Calculated properties

Al4SiC4 [P63mc]
functional: r²SCAN
compression modulus: 180 GPa
experimental value: bulk modulus 182 GPa (powder, 295 K, energy-dispersive synchrotron X-ray diffraction to 6 GPa)

ZrNi3Ga2 [P63/mmc]
functional: r²SCAN
compression modulus: 168 GPa